Computed values

Al2 N1 P1 (P3m1, no. 156) by RPBE+D3 → calculated band-gap energy 0.00 eV
Al2 Nb1 Ni1 (I-4m2, no. 119), tantalum dopant on a niobium site, 20% Ta by PBE → DOS near E_F (about ±0.4 eV) 0.784 states/eV per atom
C2 Mo1 W1 (P-6m2, no. 187), (11-20) surface, 7.2 Å film by PBEsol → vacuum work function 4.53 eV
Ga2 Se1 Te1 (P3m1, no. 156), two-dimensional (2D) nanosheet, 2 layers by r2SCAN (remark: doubtful) → electron affinity 3.70 eV
Al2 As1 In1 P2 (Imm2, no. 44), (1 0 0) surface, 4.0 Å film by PBE0@PBE → IP 6.50 eV
Pb2ZrTiO6 (Pmm2), N substituting for O (next to 2 Zr), 16.7% N by PBE → total magnetic moment per cell 0.966 μ_B
As4 Hf1 Mo1 (Cm, no. 8), (0 1 0) surface, 6.7 Å film by RPBE → vacuum work function 4.33 eV
YGa2 (P6/mmm) by PBE → formation enthalpy -0.65 eV/atom [experiment: formation enthalpy -204.3 kJ/mol (powder, high-temperature direct synthesis calorimetry)]
C1 Cl2 N2 Sr2 (C2/m, no. 12), sulfur dopant on a nitrogen site, 25% S by PBE0@PBE (remark: doubtful) → calculated widest DOS gap near the Fermi level E_F 2.775 eV
6H-zinc sulfide, (10-10) surface, 7.8 Å film by PBE0@PBE → calculated band-gap energy 2.75 eV [experiment: bulk ZnS (6H, P63mc): band gap 3.84 eV]
FeB-type manganese monoboride, (0 0 1) surface, 4.1 Å film by PBE (remark: doubtful) → surface energy σ 2.98 J/m2
tin disulfide (Pa-3, no. 205) by revTPSS (remark: doubtful: it includes the strain energy of another functional's geometry) → formation enthalpy -0.25 eV/atom [experiment: SnS2 (hexagonal, P-3m1): formation enthalpy -0.5307 eV/atom (298.15 K)]
Al2 Ge2 Y1 (P-3m1, no. 164) by PBEsol → DOS near E_F (about ±0.2 eV) 0.306 states/eV per atom
Mo1 W1 (Cmme, no. 67), (1 1 0) surface, 9.0 Å film by PBEsol → surface energy σ 3.53 J/m2
SnSiS4 (P-4m2), Br substituting for S (next to 2 Si), 1 in 16 by rVV10 (remark: doubtful) → total magnetic moment per cell 0.333 μ_B, highest spin magnetic moment among all atomic sites 0.040 μ_B
Hf1 N2 Ti1 (P4/mmm, no. 123), (1 1 0) surface, 8.7 Å film by r2SCAN+rVV10 (remark: doubtful: it includes the strain energy of another functional's geometry) → surface energy σ 1.84 J/m2
barium monosilicide (Cmcm, no. 63), (1 0 0) surface, 7.4 Å film by PBEsol → surface energy σ 0.88 J/m2
YOCl (P4/nmm), neutral Cl vacancy, 24-atom cell by LDA → average outward displacement of the defect's nearest neighbors -0.029 Å, largest atomic shift in the host crystal 0.131 Å
C5 Si4 Sn1 (I-4m2, no. 119), arsenic dopant on a carbon site (site 3 of 3), 1 in 25 by PBEsol (remark: doubtful) → substitution energy E_sub 2.45 eV
tetragonal tungsten disilicide (I4/mmm, no. 139), vanadium dopant on a tungsten site, under +2% of biaxial strain in the (001) plane, 1 in 9 by PBEsol → lattice parameter a 3.266 Å, unit-cell edge length c 7.756 Å, doped-site bond distance d_avg, averaged over the 10 nearest neighbours 2.606 Å, relative change in volume per atom -0.159 %
thortveitite-type indium germanate by PBE → volume 13.6 Å³/atom [experiment: volume 12.54 Å³/atom (diffraction)]
In8 S3 Se5 (Cm, no. 8), two-dimensional (2D) nanosheet, 2 layers by PBE+D3(BJ) → hole eff. mass (directional harmonic avg.) 4.350 m0
Ge1 Hf1 N8 Si4 (Pm, no. 6) by GFN1-xTB (tight binding) (remark: doubtful) → hole eff. mass (directional harmonic avg.) 3.603 m0
Ta1 Ti1 (Cmmm, no. 65), (1 0 0) surface, 9.7 Å film by PBE → DOS near E_F (about ±0.2 eV) 1.525 states/eV per atom
C3 Hf1 Ta2 (Immm, no. 71), (0 0 1) surface, 19.2 Å film by PBE → surface energy σ 3.61 J/m2
S1 Sn2 Te1 (R-3m, no. 166), (11-20) surface, 8.5 Å film by optB88-vdW → calculated band-gap energy 0.70 eV
Al1 Cu6 Ir1 (R-3m, no. 166), tin dopant on an aluminum site, 1 in 4 by LDA → DOS near E_F (about ±0.4 eV) 0.491 states/eV per atom
manganese phosphorus triselenide (C2/m, no. 12) by rev-vdW-DF2 → mean spacing of neighbouring layers 6.637 Å
gallium nitride, (10-10) surface, 11.0 Å film by PET-OMAD-S (machine-learned potential) → surface energy σ 1.71 J/m2
Co2 Ge1 Si1 (P2₁, no. 4), (0 0 1) surface, 4.5 Å film by LDA → mean nearest-neighbour (NN) spacing 2.243 Å, slab thickness between the outermost nuclei 3.638 Å, shortest nearest-neighbor distance 2.178 Å
As1 Ga3 Sb2 (I-4m2, no. 119), tin dopant on an arsenic site, 1 in 5 by PBEsol → substitution energy E_sub 0.82 eV
iron (Fm-3m, no. 225), (0 0 1) surface, 5.1 Å film by PBEsol (remark: doubtful) → DOS near E_F (about ±0.2 eV) 2.649 states/eV per atom